Calculated properties

At the SevenNet-l3i5+D3(BJ) (machine-learned potential) level, PbZrBa₂O₆ (space group P4/mmm) (remark: without LO-TO splitting) shows a top zone-centre optical mode of 663 1/cm.
According to MACE-MPA-0 (machine-learned potential), Fe₂CaTe₄ (space group Imma) (remark: doubtful: it relaxed to a cell whose proportions differ from the given one's by over 8%; without LO-TO splitting) has a top zone-centre optical mode of 212 1/cm.
According to Tersoff (force field), Ge₂Si (space group I4̄m2) (remark: without LO-TO splitting) has a top zone-centre optical mode of 441 1/cm.
At the GGA-PBE level, SnZr₂Sr₃O₉ (space group P4/mmm) (remark: without LO-TO splitting) shows a top zone-centre optical mode of 758 1/cm.
At the PET-OMat-S (machine-learned potential) level, Hg₂SSe (space group P3m1) (-1.5% (0001) biaxial strain) (remark: without LO-TO splitting) shows a top zone-centre optical mode of 231 1/cm.
At the PET-OMAD-S (machine-learned potential) level, strontium hafnium oxide (space group P4/mbm) (-4.5% biaxial strain in (110), no Poisson relaxation) (remark: without LO-TO splitting) shows a top zone-centre optical mode of 876 1/cm.
At the GGA-PBE level, marcasite-type RuSb2 (space group Pnnm) (-1.5% biaxial strain in the (100) plane) (remark: without LO-TO splitting) shows a top zone-centre optical mode of 241 1/cm.
At the GGA-PBE level, zinc-blende GaN (space group F-43m) (-2.4% biaxial strain in the (110) plane) (remark: without LO-TO splitting) shows a top zone-centre optical mode of 552 1/cm. Experiment gives unstrained GaN (F-43m) a highest zone-centre phonon of 552 cm⁻¹.
At the PET-MAD-S 1.6+D3(BJ) (machine-learned potential) level, In₄SeS₃ (space group P3m1) (remark: without LO-TO splitting) shows a top zone-centre optical mode of 296 1/cm.
At the PET-OMAD-S (machine-learned potential) level, Al3Ir (space group P63/mmc) (remark: without LO-TO splitting) shows a top zone-centre optical mode of 416 1/cm.
According to SevenNet-l3i5 (machine-learned potential), yttrium orthoniobate (space group P4̄m2) (remark: without LO-TO splitting) has a top zone-centre optical mode of 635 1/cm. Experimentally, YNbO4 (M fergusonite (monoclinic), C2/c) has a highest zone-centre phonon of 815 cm⁻¹ (powder, Raman-active modes only, Raman spectroscopy).
According to GFN1-xTB (tight binding), ReMo₃S₅Se₃ (space group P3m1) (remark: doubtful: it relaxed to a cell whose proportions differ from the given one's by over 8%; without LO-TO splitting) has a top zone-centre optical mode of 394 1/cm.
At the r2SCAN+rVV10 level, ZrWS₂Te₂ (space group P6̄m2) (remark: without LO-TO splitting) shows a top zone-centre optical mode of 408 1/cm.
According to SevenNet-0 (machine-learned potential), NbTa₄C₅ (space group R3̄m) (remark: without LO-TO splitting) has a top zone-centre optical mode of 611 1/cm.
According to GGA-PBEsol, layered LiCoO2 (space group R-3m) (remark: without LO-TO splitting) has a top zone-centre optical mode of 587 1/cm. Measurements on LiCoO2 (R-3m) find a highest zone-centre phonon of 595 cm⁻¹ (rhombohedral layered, Raman spectroscopy).
According to GGA-PBE, Sn₃Mg (space group P6₃/mmc) (remark: without LO-TO splitting) has a top zone-centre optical mode of 145 1/cm.
At the PBE+D3(BJ) level, Ga₄TeSeS₂ (space group P3m1) (remark: doubtful; without LO-TO splitting) shows a top zone-centre optical mode of 324 1/cm.
At the GGA-PBEsol level, LuSc₃N (space group Pm3̄m) (in the Sc₃InN lattice) (remark: without LO-TO splitting) shows a top zone-centre optical mode of 424 1/cm.
At the PET-OMat-S (machine-learned potential) level, a two-dimensional crystal of AuC₁₂ (remark: without LO-TO splitting) shows a top zone-centre optical mode of 1564 1/cm.
According to LDA, Al₄Se₃S (space group P3m1) (remark: without LO-TO splitting) has a top zone-centre optical mode of 473 1/cm.
According to PET-OMat-S+D3(BJ) (machine-learned potential), GaAlN2 (space group P3m1) (+1% uniaxial strain along [1-100]) (remark: without LO-TO splitting) has a top zone-centre optical mode of 702 1/cm.
At the r²SCAN level, wurtzite aluminium antimonide (remark: without LO-TO splitting) shows a top zone-centre optical mode of 323 1/cm. Experimentally, AlSb (F-43m) has a highest zone-centre phonon of 319 cm⁻¹ (infrared reststrahlen reflectivity).
According to LDA, 4H-gold (space group P6₃/mmc) (remark: without LO-TO splitting) has a top zone-centre optical mode of 175 1/cm.
At the GGA-PBEsol level, rutile plumbic oxide (remark: without LO-TO splitting) shows a top zone-centre optical mode of 613 1/cm. When it is measured, the highest zone-centre phonon is 653 cm⁻¹ (Raman).
According to MACE-MPA-0 (machine-learned potential), L11 CuNi (at 3 GPa) (remark: without LO-TO splitting) has a top zone-centre optical mode of 270 1/cm.
According to PET-OMat-S (machine-learned potential), GeSiS₄ (space group I4̄) (+1.5% [001] uniaxial strain) (remark: without LO-TO splitting) has a top zone-centre optical mode of 506 1/cm.
At the MACE-MPA-0 (machine-learned potential) level, SnGe₇Pb₄ (space group Cm) (remark: without LO-TO splitting) shows a top zone-centre optical mode of 213 1/cm.
According to GGA-PBE, beta-Ge3N4 (space group P63/m) (+1% biaxial strain in the (0001) plane) (remark: without LO-TO splitting) has a top zone-centre optical mode of 850 1/cm. Measurements on unstrained Ge3N4 (Fd-3m) find a highest zone-centre phonon of 854 cm⁻¹ (polycrystal, Raman).
According to GGA-PBEsol, Ag₅PS₄Cl₂ (space group Amm2) (strained +1.12% in shear between [001] and [100]) (remark: without LO-TO splitting) has a top zone-centre optical mode of 500 1/cm.
According to PET-OMat-S (machine-learned potential), Na3SrYSe4 (space group P-43m) (remark: without LO-TO splitting) has a top zone-centre optical mode of 227 1/cm.
At the MACE-MPA-0 (machine-learned potential) level, FeCu₃ (space group Fm3̄m) (remark: without LO-TO splitting) shows a top zone-centre optical mode of 230 1/cm.
According to LDA, ScLi₅N₂Te (space group P4/mmm) (remark: without LO-TO splitting) has a top zone-centre optical mode of 696 1/cm.